Relaxed structures from a DFT study of Ti on Al's site in AlSb (F-43m)

They can include metastable forms, forms that only their symmetry keeps from distorting, and reference structures, such as a clean host or a free molecule. Many lattices were held, and may come from another functional.

A supercell with the defect (31 Al, 32 Sb and 1 Ti atoms, charge -1, net moment 2 μB), relaxed in r2SCAN:
64
Lattice="0 12.3673 0 -12.3673 0 0 0 0 12.3673" pbc="T T T"
Ti 0.001 0.003 0.001
Al -9.261 3.097 0.019
Al -6.184 6.188 0
Al -3.097 9.263 0.023
Al -6.183 12.363 -0.001
Sb -4.635 1.545 1.545
Sb -1.546 4.635 1.547
Sb -7.717 4.654 1.545
Sb -10.822 7.732 1.543
Sb -7.741 10.827 1.548
Sb -10.781 1.594 1.585
Sb -4.652 7.718 1.55
Sb -1.585 10.781 1.583
Al -9.27 0.03 3.102
Al -12.344 3.105 3.1
Al -6.183 3.09 3.087
Al -9.28 6.186 3.089
Al -3.088 6.184 3.091
Al -6.189 9.283 3.089
Al -0.027 9.262 3.096
Al -3.104 12.34 3.096
Sb -1.543 1.538 4.622
Sb -4.636 4.635 4.635
Sb -7.729 7.729 4.636
Sb -10.824 10.817 4.622
Sb -7.72 1.553 4.654
Sb -10.821 4.654 4.654
Sb -1.551 7.722 4.657
Sb -4.654 10.822 4.656
Al -6.188 0.002 6.184
Al -9.285 3.088 6.192
Al -3.087 3.081 6.173
Al -6.183 6.182 6.183
Al -0.004 6.185 6.185
Al -9.281 9.277 6.176
Al -3.089 9.286 6.194
Al -0.002 12.359 6.178
Sb -10.824 1.532 7.734
Sb -4.652 1.548 7.714
Sb -7.73 4.636 7.731
Sb -1.55 4.645 7.712
Sb -10.82 7.715 7.715
Sb -4.636 7.729 7.731
Sb -7.715 10.813 7.712
Sb -1.545 10.827 7.746
Al -3.1 0.031 9.272
Al -6.187 3.087 9.28
Al -0.024 3.094 9.261
Al -9.28 6.179 9.278
Al -3.087 6.183 9.277
Al -12.343 9.264 9.269
Al -6.178 9.279 9.28
Al -9.268 12.333 9.264
Sb -7.736 1.535 10.816
Sb -1.587 1.593 10.788
Sb -10.82 4.621 10.816
Sb -4.653 4.654 10.821
Sb -7.717 7.716 10.817
Sb -1.544 7.731 10.821
Sb -10.783 10.778 10.785
Sb -4.626 10.821 10.823
Al -3.104 3.105 12.348
Al -9.266 9.266 12.346
Al -12.363 6.177 12.363

A supercell with the defect (107 Al, 108 Sb and 1 Ti atoms, charge -1, net moment 2 μB), relaxed in r2SCAN:
216
Lattice="0 18.5509 0 -18.5509 0 0 0 0 18.5509" pbc="T T T"
Al -12.376 -0.002 0.001
Al -6.174 0.001 0
Ti 0.002 0.002 0
Al -15.443 3.1 0.023
Al -9.275 3.092 0
Al -12.353 6.198 0.002
Al -6.196 6.198 -0.001
Al -15.459 9.276 -0.001
Al -9.276 9.279 0.001
Al -3.089 9.276 0
Al -6.196 12.354 0.002
Al 0.002 12.381 0.001
Al -9.274 15.459 0
Al -3.103 15.453 0.025
Sb -10.823 1.545 1.545
Sb -4.627 1.544 1.545
Sb -7.73 4.638 1.547
Sb -1.544 4.623 1.543
Sb -13.893 4.659 1.545
Sb -17.006 7.726 1.544
Sb -4.636 7.729 1.547
Sb -13.914 10.823 1.546
Sb -1.544 10.824 1.545
Sb -17.005 13.93 1.547
Sb -10.822 13.912 1.546
Sb -4.657 13.893 1.542
Sb -13.925 17.009 1.55
Sb -7.727 17.005 1.545
Sb -16.96 1.592 1.588
Sb -10.815 7.742 1.552
Sb -7.736 10.812 1.553
Sb -1.592 16.964 1.589
Al -15.449 0.031 3.105
Al -9.275 0 3.091
Al -18.523 3.102 3.101
Al -12.368 3.093 3.093
Al -6.177 3.085 3.085
Al -15.458 6.184 3.092
Al -9.275 6.184 3.092
Al -3.083 6.175 3.084
Al -12.371 9.28 3.094
Al -6.18 9.272 3.094
Al 0.001 9.275 3.09
Al -15.467 12.376 3.084
Al -9.277 12.369 3.093
Al -3.093 12.368 3.091
Al -0.031 15.449 3.101
Al -12.374 15.466 3.085
Al -6.182 15.457 3.092
Al -3.106 18.523 3.103
Sb -7.729 1.547 4.638
Sb -1.544 1.541 4.622
Sb -10.82 4.639 4.638
Sb -4.635 4.635 4.635
Sb -13.913 7.73 4.639
Sb -7.729 7.728 4.639
Sb -1.546 7.729 4.637
Sb -17.005 10.822 4.637
Sb -10.821 10.822 4.639
Sb -4.638 10.82 4.638
Sb -13.914 13.914 4.636
Sb -7.73 13.912 4.639
Sb -17.007 17.003 4.623
Sb -10.821 17.004 4.639
Sb -13.89 1.546 4.663
Sb -17.006 4.659 4.658
Sb -1.547 13.892 4.659
Sb -4.661 17.005 4.662
Al -12.352 0.002 6.199
Al -6.198 -0.001 6.199
Al -15.458 3.095 6.184
Al -9.273 3.094 6.182
Al -3.082 3.082 6.173
Al -18.549 6.197 6.197
Al -12.367 6.184 6.183
Al -6.18 6.18 6.18
Al -15.459 9.277 6.181
Al -9.275 9.275 6.183
Al -3.092 9.274 6.182
Al -12.369 12.369 6.181
Al -6.183 12.367 6.183
Al -0.003 12.354 6.196
Al -15.466 15.465 6.175
Al -9.275 15.459 6.183
Al -3.093 15.458 6.184
Al 0.002 18.549 6.171
Sb -17.006 1.544 7.727
Sb -4.637 1.546 7.729
Sb -10.814 1.555 7.74
Sb -13.913 4.64 7.732
Sb -7.728 4.639 7.729
Sb -1.546 4.636 7.728
Sb -17.002 7.74 7.739
Sb -10.821 7.729 7.73
Sb -4.639 7.728 7.728
Sb -13.912 10.82 7.727
Sb -7.729 10.82 7.729
Sb -1.553 10.814 7.74
Sb -17.005 13.912 7.728
Sb -10.821 13.91 7.727
Sb -4.639 13.912 7.731
Sb -13.914 17.003 7.728
Sb -7.739 17.001 7.742
Sb -1.544 17.006 7.728
Al -15.46 -0.001 9.275
Al -9.28 -0.001 9.276
Al -3.09 0 9.275
Al -12.371 3.095 9.279
Al -6.183 3.091 9.273
Al 0.001 3.09 9.275
Al -15.46 6.184 9.278
Al -9.275 6.183 9.275
Al -3.095 6.179 9.271
Al -12.368 9.274 9.275
Al -6.182 9.275 9.275
Al -0.005 9.274 9.276
Al -15.463 12.362 9.27
Al -9.275 12.367 9.275
Al -3.094 12.37 9.279
Al -12.372 15.452 9.271
Al -6.182 15.458 9.278
Al 0.001 15.46 9.275
Sb -13.914 1.546 10.822
Sb -7.74 1.549 10.812
Sb -1.545 1.544 10.823
Sb -17.004 4.636 10.822
Sb -10.822 4.639 10.823
Sb -4.639 4.637 10.82
Sb -13.912 7.728 10.823
Sb -7.729 7.729 10.821
Sb -1.555 7.734 10.812
Sb -17.003 10.808 10.814
Sb -10.82 10.819 10.821
Sb -4.639 10.822 10.823
Sb -13.913 13.901 10.815
Sb -7.728 13.911 10.822
Sb -1.546 13.914 10.823
Sb -17.005 17.005 10.824
Sb -10.816 16.994 10.81
Sb -4.637 17.003 10.822
Al -6.198 0 12.352
Al 0 -0.001 12.378
Al -15.468 3.082 12.376
Al -9.277 3.093 12.369
Al -3.093 3.094 12.367
Al -12.37 6.18 12.37
Al -6.183 6.183 12.367
Al -0.002 6.196 12.353
Al -15.458 9.272 12.369
Al -9.275 9.274 12.367
Al -3.092 9.277 12.369
Al -18.548 12.354 12.354
Al -12.367 12.364 12.366
Al -6.18 12.37 12.37
Al -15.454 15.453 12.363
Al -9.274 15.457 12.367
Al -3.083 15.468 12.377
Al -12.353 18.548 12.352
Sb -17.007 1.542 13.928
Sb -10.821 1.545 13.912
Sb -4.662 1.546 13.889
Sb -13.915 4.633 13.915
Sb -7.731 4.64 13.913
Sb -1.546 4.659 13.893
Sb -17.005 7.728 13.913
Sb -10.821 7.727 13.912
Sb -4.639 7.731 13.912
Sb -13.913 10.819 13.912
Sb -7.728 10.821 13.912
Sb -1.546 10.822 13.914
Sb -17.005 13.893 13.892
Sb -10.82 13.91 13.911
Sb -4.635 13.915 13.916
Sb -13.89 17.001 13.888
Sb -7.73 17.003 13.913
Sb -1.546 17.01 13.929
Al -3.103 0.033 15.448
Al -0.028 3.102 15.448
Al -18.523 15.451 15.448
Al -15.447 18.518 15.445
Al -9.275 -0.001 15.459
Al -12.374 3.083 15.466
Al -6.183 3.094 15.457
Al -15.466 6.174 15.465
Al -9.275 6.185 15.461
Al -3.093 6.184 15.458
Al -12.369 9.271 15.456
Al -6.181 9.279 15.458
Al 0.001 9.276 15.46
Al -15.459 12.367 15.456
Al -9.272 12.369 15.457
Al -3.082 12.377 15.467
Al -12.367 15.456 15.457
Al -6.175 15.467 15.466
Sb -13.923 1.537 17.003
Sb -7.728 1.545 17.005
Sb -1.589 1.592 16.965
Sb -17.004 4.621 17.004
Sb -10.822 4.638 17.005
Sb -4.659 4.66 17.006
Sb -13.914 7.728 17.004
Sb -7.736 7.742 17.004
Sb -1.544 7.727 17.006
Sb -17.006 10.824 17.007
Sb -10.813 10.811 16.996
Sb -4.636 10.822 17.004
Sb -13.894 13.892 17.005
Sb -7.729 13.912 17.004
Sb -1.543 13.929 17.008
Sb -16.961 16.962 16.964
Sb -10.822 17.004 17.006
Sb -4.626 17.01 17.005
Al -3.105 3.104 18.525
Al -18.549 6.17 18.549
Al -12.354 12.354 18.546
Al -15.445 15.451 18.526

A supercell with the defect (31 Al, 32 Sb and 1 Ti atoms, charge -1, net moment 2 μB), relaxed in HSE06 with r2SCAN's correction to the forces for the k-mesh:
64
Lattice="0 12.3073 0 -12.3073 0 0 0 0 12.3073" pbc="T T T"
Al -9.22 3.087 0.024
Al -12.306 6.153 0
Al -6.153 6.154 -0.001
Al -3.085 9.22 0.025
Al -6.154 12.306 -0.001
Sb -4.608 1.535 1.537
Sb -7.678 4.63 1.539
Sb -1.536 4.605 1.537
Sb -10.77 7.7 1.537
Sb -4.628 7.678 1.539
Sb -7.702 10.77 1.536
Sb -10.716 1.591 1.593
Sb -1.588 10.718 1.589
Al -9.221 0.025 3.088
Al -12.281 3.087 3.089
Al -6.15 3.072 3.071
Al -3.072 6.15 3.071
Al -9.234 6.157 3.072
Al -6.157 9.235 3.07
Al -0.026 9.219 3.085
Al -3.087 12.28 3.086
Sb -7.679 1.541 4.629
Sb -1.536 1.533 4.607
Sb -10.766 4.629 4.63
Sb -4.612 4.611 4.612
Sb -7.689 7.69 4.612
Sb -1.541 7.677 4.629
Sb -10.771 10.767 4.606
Sb -4.63 10.766 4.629
Al -3.071 3.071 6.148
Al -9.232 9.233 6.147
Al -6.153 0 6.152
Al -9.236 3.07 6.158
Al -6.151 6.15 6.154
Al 0 6.153 6.152
Al -3.073 9.234 6.157
Al 0 12.304 6.154
Sb -10.772 1.534 7.701
Sb -4.63 1.54 7.677
Sb -7.694 4.61 7.695
Sb -1.54 4.629 7.677
Sb -10.765 7.677 7.676
Sb -4.611 7.691 7.695
Sb -7.677 10.766 7.676
Sb -1.539 10.768 7.702
Al -3.09 0.025 9.219
Al -6.157 3.07 9.236
Al -0.026 3.086 9.219
Al -9.235 6.148 9.234
Al -3.07 6.157 9.236
Al -12.28 9.218 9.218
Al -6.148 9.234 9.233
Al -9.219 12.28 9.219
Sb -1.594 1.591 10.716
Sb -10.716 10.714 10.715
Sb -7.701 1.535 10.771
Sb -10.771 4.605 10.77
Sb -4.63 4.629 10.766
Sb -7.677 7.677 10.765
Sb -1.534 7.7 10.771
Sb -4.607 10.768 10.771
Ti -12.305 0.002 12.305
Al -3.089 3.087 12.282
Al -9.219 9.218 12.28

A supercell with the defect (31 Al, 32 Sb and 1 Ti atoms, charge -1, net moment 2 μB), relaxed in PBEsol with r2SCAN's correction to the forces for the k-mesh:
64
Lattice="0 12.3379 0 -12.3379 0 0 0 0 12.3379" pbc="T T T"
Al -6.169 0 0
Ti 0 0 0
Al -9.247 3.091 0.022
Al -6.169 6.169 0
Al 0 6.169 0
Al -3.09 9.247 0.022
Sb -4.617 1.539 1.539
Sb -7.699 4.638 1.546
Sb -1.539 4.617 1.539
Sb -10.799 7.721 1.539
Sb -4.639 7.699 1.546
Sb -7.721 10.799 1.539
Sb -10.777 1.561 1.561
Sb -1.561 10.777 1.561
Al -9.247 0.023 3.09
Al -12.315 3.091 3.09
Al -6.163 3.079 3.078
Al -9.259 6.174 3.078
Al -3.079 6.164 3.078
Al -0.022 9.247 3.09
Al -6.174 9.259 3.078
Al -3.09 12.315 3.09
Sb -7.699 1.545 4.639
Sb -1.539 1.539 4.617
Sb -10.793 4.638 4.639
Sb -4.623 4.623 4.624
Sb -7.715 7.714 4.624
Sb -1.545 7.699 4.639
Sb -10.799 10.799 4.617
Sb -4.639 10.792 4.639
Al -6.169 0 6.169
Al 0 0 6.169
Al -9.259 3.079 6.174
Al -3.079 3.079 6.163
Al -6.169 6.169 6.169
Al 0 6.169 6.169
Al -9.259 9.259 6.163
Al -3.079 9.259 6.174
Sb -10.799 1.539 7.721
Sb -4.639 1.545 7.7
Sb -7.715 4.623 7.715
Sb -1.545 4.638 7.7
Sb -10.793 7.699 7.7
Sb -4.623 7.714 7.715
Sb -7.699 10.792 7.7
Sb -1.539 10.799 7.721
Al -3.09 0.023 9.247
Al -0.022 3.091 9.247
Al -12.315 9.247 9.247
Al -9.247 12.315 9.247
Al -6.174 3.079 9.259
Al -9.259 6.164 9.259
Al -3.079 6.174 9.259
Al -6.163 9.259 9.259
Sb -7.721 1.539 10.799
Sb -1.561 1.561 10.777
Sb -10.799 4.617 10.799
Sb -4.639 4.638 10.793
Sb -7.699 7.699 10.793
Sb -1.539 7.721 10.799
Sb -10.777 10.777 10.777
Sb -4.617 10.799 10.799
Al -3.09 3.091 12.315
Al -9.247 9.247 12.315
